Computed values

La3Fe2Ge4 (C2/m), +3.6% shear strain between [100] and [010]; PBEsol; electronic density of states near the Fermi level (within about 0.2 eV) 0.859 states/eV per atom; spin polarization around the Fermi energy -11.55 %; largest on-site spin moment 0.356 μB; total energy per atom referenced to zero strain 5.619 meV per atom; shear stress 2.393 GPa
RhAgNiAl$_5$ (P3m1, #156); WC; electronic density of states near the Fermi level (within about 0.2 eV) 0.245 states/eV per atom
Sr$_2$CaNSb (Imma, #74); r2SCAN; cell volume per atom 26.4 Å³ per atom
Ti4IrNi3 (R-3m), +1.6% biaxial strain in the (0001) plane; r2SCAN; cell length a 4.329 Å; cell length c 20.60 Å; theoretical density 8.338 g/cm3; mean nearest-neighbour (NN) spacing 2.552 Å; min. Ir–1NN distance 2.655 Å; first-shell Ir bond distance (max.) 2.960 Å
Ti2CdBr4 (C2/m); PBEsol; E$_f$ -1.03 eV atom⁻¹
Ru2CuAl2Ga (I4/mmm); MVS; electronic density of states near the Fermi level (within about 0.4 eV) 0.403 states/eV per atom
uranium diantimonide (Pnma, #62); HSE12; theoretical bandgap energy 0.00 eV [observed: USb2 (P4/nmm): band gap = 0 eV (a metal, no gap)]
nitrogen (R-3c, #167); rev-vdW-DF2; cell length a 9.434 Å; cell length c 12.70 Å; theoretical density 1.141 g/cm3; mean nearest-neighbour (NN) spacing 1.111 Å; min. N–1NN distance 1.110 Å; first-shell N bond distance (max.) 1.111 Å [observed: N (solid): density = 1.03 g/cm³ (solidified gas)]
Y$_2$Cr$_2$C$_3$ (C2/m, #12), under biaxial strain of -2% in the (001) plane; PBEsol; cell volume per atom 12.8 Å³ per atom
SrP6 (Fddd); PBEsol; lowest zone-centre optic mode frequency (negative when imaginary) -49.82 cm-1
B2 LuZn (Pm-3m, #221), under biaxial strain of -0.8% in the (001) plane; CHGNet 0.3.0 (machine-learned potential); cell volume per atom 21.4 Å³ per atom [observed: unstrained LuZn (Pm-3m): volume = 21.27 Å³/atom (diffraction)]
Np$_2$Te$_5$ (P4$_2$/nmc, #137); HSE06 (remark: doubtful: the k-mesh, or the interpolation on it, may be too coarse); largest on-site spin moment 3.718 μB
simple cubic bismuth; LDA; bulk modulus B 58 GPa [observed: Bi (R-3m): bulk modulus = 30 GPa]
NaCa$_2$BiO$_5$ (Immm, #71); r2SCAN (remark: doubtful: two programs disagree under PBEsol); theoretical bandgap energy 1.83 eV
Mg$_3$Zn$_2$S$_2$Te$_3$ (Imm2, #44); PET-MAD-S 1.6 (machine-learned potential) (remark: without LO-TO splitting); highest-frequency Γ mode without LO–TO splitting 345 cm-1
Ge$_5$Si$_7$C$_4$ (Pm, #6), under 15 GPa pressure; TM; electronic density of states near the Fermi level (within about 0.4 eV) 0.112 states/eV per atom
TiSnPtSe$_6$ (P3m1, #156), uniaxially strained by +2% along [1-100], zero transverse strain; LDA; electronic density of states near the Fermi level (within about 0.2 eV) 0.238 states/eV per atom; total energy per atom referenced to zero strain 3.604 meV per atom; uniaxial stress σ (positive in tension) 2.534 GPa
TiCoPtZn (F-43m, #216), lattice fixed to that of TiCoNiZn; GAM; electronic density of states near the Fermi level (within about 0.2 eV) 0.447 states/eV per atom; Fermi-surface average of v$_F$ 3.205 10⁵ m/s; spin polarization around the Fermi energy 58.08 %; polycrystalline shear modulus in the Voigt-Reuss-Hill approximation 94.08 GPa; Young's modulus (Voigt–Reuss–Hill average) 250.3 GPa; elastic tensor component C$_{11}$ 305.4 GPa
SnGeSeTe (R3m, #160), under biaxial strain of -1% in the (10-10) plane; r2SCAN; cell volume per atom 27.8 Å³ per atom
Rh$_2$AuGe (Fm-3m, #225), lattice fixed to that of Rh$_2$CuGe; vdW-DF3-opt2; elastic tensor component C$_{44}$ 40.68 GPa; ν$_H$ 0.450; v$_L$ (polycrystal) 5.315 km/s; isotropic aggregate V$_S$ 1.605 km/s; Debye temperature from elastic wave velocities 230.7 K
ScBi2SeS3Cl (Cm), +0.75% biaxial strain in the (001) plane; PBEsol (remark: doubtful: it relaxed to a cell whose proportions differ from the given one's by over 8%); theoretical E$_g$ (direct) 1.742 eV
Zr2CrAg (P4/mmm), +2% biaxial strain in the (001) plane; PBEsol; cell volume per atom 18.0 Å³ per atom
neptunium tetrabromide (I4$_1$/amd, #141); PBEsol; net spin moment 0.60 Bohr magnetons per atom
ZnCu3O4 (Pm-3n); SevenNet-l3i5 (machine-learned potential); lowest zone-centre optic mode frequency (negative when imaginary) -276.6 cm-1